Formula & Space group & System & experiment & Theory & Result \\
\hline
rock-salt HfN & - & - & shear modulus 202 GPa (cubic), Young's modulus 411 GPa (rock salt), C11 679 GPa (295 K, neutron scattering), C12 119 GPa (295 K, neutron scattering) & LAK & density of states within about 0.2 eV of the Fermi energy 0.302 states/eV per atom; average electron speed at the Fermi level 10.95 10⁵ m/s; G_Hill 158.8 GPa; VRH-averaged elastic modulus E 400.0 GPa; C11 593.0 GPa; C12 118.4 GPa \\
Pb2FeNbO6 & P4/mmm & - & - & DFT (PBE) & magnetization M 0.41 μB/atom \\
Ti2Pb3SiO9 & P4/mmm & - & - & revPBE & volume per atom 12.1 Å^3/atom \\
GaIn5PAs5 & P3m1 & - & - & PET-OMat-S+D3(BJ) (machine-learned potential) & G_Hill 27.25 GPa; VRH-averaged elastic modulus E 70.43 GPa; C11 97.85 GPa; C12 38.57 GPa; C13 31.56 GPa; C33 109.0 GPa \\
Al6Ti2Ta & C222 & under 20 GPa & - & DFT (r2SCAN) & volume per atom 14.5 Å^3/atom \\
BiCuNH & R3m & - & - & vdW-DF & volume per atom 16.0 Å^3/atom \\
Pt6Si2Ge & P-6 & - & - & DFT (PBEsol) & density of states within about 0.2 eV of the Fermi energy 0.204 states/eV per atom \\
ZrHfS4 & P-3m1 & (0001) plane strained biaxially by +1.6%, remaining dimensions unchanged & - & GW (G₀W₀@PBE) & computed minimum direct energy gap 2.353 eV \\
CaY2Se4 & Fd-3m & - & - & DFT (PBE) & computed minimum direct energy gap 2.130 eV \\
wurtzite SnC & P63mc & - & - & DFT (PBE) & volume per atom 16.3 Å^3/atom \\
MgCl2 & Fm-3m & - & MgCl2 (P-3m1): volume 22.68 Å³/atom (diffraction) & PBE+D3(BJ) & volume per atom 20.7 Å^3/atom \\
Zn2SeS & P-4m2 & - & - & Stillinger-Weber (force field) & volume per atom 21.5 Å^3/atom \\